Calculated properties

Calculations on LaRu3B2 in P6/mmm with DFT-r2SCAN (remark: −1.68 eV on another face) yield an adsorption energy of F by r2SCAN of -1.922 eV. Calculations on In₁₅ReSe₁₆S₈ in P1, triclinic with r2SCAN+rVV10 yield an energy of formation of -0.5 eV/atom. Calculations on rhombohedral CdSnO₃ with the study of doping limits (r2SCAN, against HSE06's band edges) yield a n-type doping limit below the conduction-band bottom of -1.46 eV, a p-type doping limit above the valence-band top of 1.79 eV and a lower doping limit of -1.46 eV. Calculations on rock-salt CaSe in Fm-3m, cubic with r2SCAN+rVV10 yield a bulk modulus of 54 GPa. As measured, CaSe (Fm-3m) has a bulk modulus of 51 GPa (equation of state). Calculations on Ba2CdS3 in Pnma with r2SCAN+rVV10 yield a density-of-states mass of the electrons of 0.57 mₑ, a density-of-states mass of the holes of 1.73 mₑ, an electrons' least distance to the next band, among the states near their edge of 0.02 eV, an electron mass in the lightest direction of 0.35 mₑ, an electron mass in the heaviest direction of 0.92 mₑ and a distance from the electrons' edge to the other spin's of 0.00 eV. Calculations on Ba16WGe16Si15 in R3 with DFT-HSE06 yield a calculated band gap of 0.6 eV. With DFT-r2SCAN, we obtain for the (20-1) Sc₅Ge₂ surface in C2/c, monoclinic (remark: on (20−1), with the saddle 0.61 eV below the gas) a barrier to splitting gaseous NH3 in r2SCAN of 0.00 eV. With DFT-r2SCAN, we obtain for the (101) surface of ErMnGe in Pnma (remark: on (101), N next to Er, H to Er and Mn) a barrier to splitting adsorbed NH3 in r2SCAN of 0.69 eV, an energy of NH3's fragments side by side in r2SCAN of -2.35 eV and a transition-state energy for splitting NH3 in r2SCAN of -0.451 eV. Calculations on CeSbTe in Pnma with r2SCAN+rVV10 yield a calculated band gap of 0.0 eV. Calculations on AgPS3 in C2/m with a learned potential, on slabs that it relaxed and DFT didn't yield a mean surface energy of the equilibrium shape, from slabs that a learned potential relaxed and DFT didn't of 0.24 J/m², a share of the equilibrium shape on its main form of face, from slabs that a learned potential relaxed and DFT didn't of 61 %, a flatness of the equilibrium shape, from slabs that a learned potential relaxed and DFT didn't of 1.509, an elongation of the equilibrium shape, from slabs that a learned potential relaxed and DFT didn't of 1.29 and a sphericity of the equilibrium shape, from slabs that a learned potential relaxed and DFT didn't of 0.82. With r2SCAN+rVV10, against HSE06's band edges, we obtain for Sb at the Te position in Ag₂HgSiTe₂Se₂ in C2, monoclinic a defect's deepest level, from the nearer band edge of 0.40 eV, a defect's acceptor level, above the valence-band top of 0.60 eV, a defect's classical barrier to capture of 0.31 eV and a peak energy of the acceptor's emission of 0.44 eV. With r2SCAN+rVV10, we obtain for ordered Mg₀.₈Zn₀.₂Se in Cmc2₁, orthorhombic a net moment of 0.0 μB/atom.